Calculated properties

crystal; space group; measured; functional; result
GeSi9; Cm; -; DFT-PBEsol; "shear modulus (VRH average) 60.64 GPa; VRH Young's modulus 148.9 GPa; isotropic Poisson ratio (VRH) 0.228; empirical-model Hv 9.156 GPa"
VSiC2; P3m1; -; PET-MAD-S 1.6 (machine-learned potential); "shear modulus (VRH average) 106.8 GPa; VRH Young's modulus 274.2 GPa; elastic stiffness constant C11 377.3 GPa; elastic stiffness constant C12 111.5 GPa; elastic stiffness constant C13 134.0 GPa; elastic stiffness constant C33 394.7 GPa"
MgZn3Se4; Pm-3m; -; DFT-PBE; "shear modulus (VRH average) 34.00 GPa; VRH Young's modulus 87.31 GPa; frequency of the highest optical mode at Γ in the computed cell 225.6 cm⁻¹; isotropic Poisson ratio (VRH) 0.284; longitudinal wave velocity of the polycrystalline aggregate 4.472 km s⁻¹; polycrystalline transverse sound velocity 2.457 km s⁻¹"
Ge6Si3C; Cm; -; PET-OMat-S (machine-learned potential); "shear modulus (VRH average) 55.10 GPa; VRH Young's modulus 133.4 GPa; frequency of the highest optical mode at Γ in the computed cell 608.6 cm⁻¹; ΔE_mix vs. Cm Ge3Si2 and Cm Ge3C2 48.06 meV atom⁻¹"
NbWCSi; Pmm2; -; PET-OMAD-S (machine-learned potential); "shear modulus (VRH average) 105.1 GPa; VRH Young's modulus 273.1 GPa; isotropic Poisson ratio (VRH) 0.299"
3C-silver; -; shear modulus 29 GPa (polycrystal, cast block, average over directions, torsion), Young's modulus 76 GPa (fcc), C11 124 GPa (single crystal, 300 K), C12 89.7 GPa (fcc, single crystal, 298 K), C44 45.4 GPa (fcc, single crystal, 298 K, adiabatic); EAM (force field); "shear modulus (VRH average) 29.87 GPa; VRH Young's modulus 81.79 GPa; elastic stiffness constant C11 124.8 GPa; elastic stiffness constant C12 93.83 GPa; elastic stiffness constant C44 46.29 GPa"
Ga4Al4N4As3P; R3m; -; MACE-MPA-0 (machine-learned potential); "shear modulus (VRH average) 32.81 GPa; VRH Young's modulus 87.35 GPa; elastic stiffness constant C11 125.0 GPa; elastic stiffness constant C12 68.00 GPa; elastic stiffness constant C13 53.83 GPa; elastic stiffness constant C33 180.8 GPa"
HfNbTa6Si8; Amm2; -; PET-OMat-S (machine-learned potential); "shear modulus (VRH average) 59.08 GPa; VRH Young's modulus 158.5 GPa; frequency of the highest optical mode at Γ in the computed cell 388.3 cm⁻¹; ΔE_mix vs. Pmm2 NbTa3Si4 and Pmm2 HfTa3Si4 -0.390 meV atom⁻¹; isotropic Poisson ratio (VRH) 0.342; longitudinal wave velocity of the polycrystalline aggregate 4.942 km s⁻¹"
SiGe7; P-43m; -; Tersoff (force field); "shear modulus (VRH average) 57.68 GPa; VRH Young's modulus 138.9 GPa; mixing energy relative to Si and Ge in the Fd-3m structure 3.595 meV atom⁻¹; isotropic Poisson ratio (VRH) 0.204; empirical-model Hv 8.710 GPa; longitudinal wave velocity of the polycrystalline aggregate 5.572 km s⁻¹"
MgZn3F8; Immm; -; DFT-PBEsol; "shear modulus (VRH average) 38.94 GPa; VRH Young's modulus 104.2 GPa; frequency of the highest optical mode at Γ in the computed cell 505.1 cm⁻¹; ΔE_mix vs. P42/mnm MgF2 and P42/mnm ZnF2 1.267 meV atom⁻¹; isotropic Poisson ratio (VRH) 0.338; longitudinal wave velocity of the polycrystalline aggregate 5.951 km s⁻¹"
Cs2Zn2B2As3PO16; P1; -; MACE-MPA-0 (machine-learned potential); "shear modulus (VRH average) 13.61 GPa; VRH Young's modulus 34.39 GPa; frequency of the highest optical mode at Γ in the computed cell 1084 cm⁻¹; ΔE_mix vs. P-1 CsZnBP2O8 and P-1 CsZnBAs2O8 1.431 meV atom⁻¹; isotropic Poisson ratio (VRH) 0.264; longitudinal wave velocity of the polycrystalline aggregate 3.409 km s⁻¹"
AlIn5P3As3; Cm; -; PET-OMat-S (machine-learned potential); "shear modulus (VRH average) 29.65 GPa; VRH Young's modulus 75.56 GPa; frequency of the highest optical mode at Γ in the computed cell 343.3 cm⁻¹; ΔE_mix vs. Cm In2PAs and Cm Al2PAs 16.57 meV atom⁻¹; isotropic Poisson ratio (VRH) 0.274; empirical-model Hv 4.477 GPa"